* Zr4CuAl (P-6m2), (11-21) surface: DFT (r2SCAN) work function Φ 3.6 eV
* (01-14)-oriented ZrSnSe4 surface (P-3m1, No. 164): DFT (r2SCAN) specific surface energy 0.3 J/m^2
* Nd2CoS (R-3m): DFT (r2SCAN) modulus of rigidity (G) 31 GPa, Young's modulus 80 GPa
* LaPd2Al3 (P6/mmm): r²SCAN with the coupling to phonons Sommerfeld constant from r2SCAN with any spin-orbit coupling correction included 8.80 mJ/(mol K²)
* samarium monoaluminate perovskite: hybrid DFT (HSE06) mean atomic volume 10 Å³/atom; vs experiment: volume = 10.46 Å³/atom (diffraction)
* SrPb2SnTe4 (P4/mmm): r²SCAN+rVV10 mass density 6.81 g/cc, energy above the lowest-energy combination of other phases 18 meV per atom, atomization energy per atom 3.51 eV per atom
* alpha-bismuth sesquioxide: HSEsol theoretical energy band gap 3.4 eV; vs experiment: band gap = 2.8 eV (α, monoclinic)
* Li3Ag (Pmmn): DFT (r2SCAN) mass density 3.19 g/cc, energy above the lowest-energy combination of other phases -4 meV per atom, atomization energy per atom 2.02 eV per atom, N(EF) 0.33 per eV per atom